Calculated properties

GGA-PBE gives NaCuO (space group I4/mmm) (-4.5% biaxial strain in the (100) plane) a volume of 14.8 Å³ per atom. Experiment gives unstrained NaCuO (I4/mmm) a volume of 15.27 Å³/atom (diffraction).
GGA-PBE gives Hf4MnPb2 (space group I4/mcm) a volume of 23.4 Å³ per atom.
GGA-PBEsol gives gadolinium(III) chloride (space group #176) a volume of 23.5 Å³ per atom. In experiments on it, the volume is 24.09 Å³/atom (diffraction).
GGA-PBEsol predicts that CuCo (space group #187) (-0.8% (11-20) biaxial strain) has a volume of 10.8 Å³ per atom.
LDA predicts that Pb4MgS3Se2 (space group #8) has a volume of 24.7 Å³ per atom.
MACE-MPA-0 (machine-learned potential) predicts that AuAlC2O6 (space group R-3) (remark: doubtful: it relaxed to a cell whose proportions differ from the given one's by over 8%) has a volume of 11.4 Å³ per atom.
GGA-PBE predicts that YLuAl2O6 (space group I-42m) has a volume of 10.2 Å³ per atom.
MACE-MPA-0 (machine-learned potential) gives geikielite (magnesium metatitanate) (under an applied pressure of 2.5 GPa) a volume of 10.5 Å³ per atom. Experiment gives MgTiO3 (R-3) at ambient pressure a volume of 10.25 Å³/atom (diffraction).